r2SCAN run on Fe2PdSn (space group Cmcm) finished: ρ_calc = 9.28 g/cm3, E_compound − E_competing phases = 183 meV atom⁻¹, E_coh per atom = 4.24 eV per atom, Fermi-level density of states = 0.51 per eV per atom
r2SCAN run on (102) La6Gd2O11 surface (space group Pm, monoclinic) (remark: may be polar) finished: surface formation energy = 0.84 J m-2
r²SCAN+rVV10 run on Ba2Zn4Mn2As2Te5 (space group P-3m1, trigonal) finished: G-modulus = 21 GPa, Young modulus = 54 GPa
r²SCAN+rVV10 run on (101) TlGaAs2 surface (space group I-42d, tetragonal) finished: surface formation energy = 0.64 J m-2
r2SCAN run on K7Ti7SbTe13 (space group P1) (remark: the magnetic order is undecided) finished: magnetization M = 0.21 μB per atom
r²SCAN+U run on FePtInO5 (space group Cm, monoclinic) finished: maximum local magnetic moment = 3.98 Bohr magnetons, magnetisation μ_0M = 0.00 T, magnetic energy difference ΔE = E_other − E_FM (lowest-energy other order) = -119 meV per magnetic atom
r²SCAN+rVV10 run on Cu2SnO5 (space group P2_1/c, monoclinic) finished: ρ_calc = 6.33 g/cm3, E_compound − E_competing phases = 152 meV atom⁻¹, E_coh per atom = 4.25 eV per atom, Fermi-level density of states = 0.25 per eV per atom
r²SCAN+rVV10 run on AuRhGe2S6 (space group Pm, monoclinic) finished: magnetization M = 0.00 μB per atom
r2SCAN run on zinc-blende AlAs (space group F-43m) finished: magnetization M = 0.00 μB per atom
r2SCAN run on NbRh3 (space group Pm-3m, cubic) finished: G-modulus = 159 GPa, Young modulus = 399 GPa
r2SCAN run on BaTiP2 (space group C2/m, monoclinic) finished: mean atomic volume = 25.1 Å3/atom
r²SCAN+rVV10 run on SnTe (space group R-3m, rhombohedral) finished: mean atomic volume = 33.6 Å3/atom; vs expt.: SnTe (Fm-3m): volume = 31.55 Å³/atom (diffraction)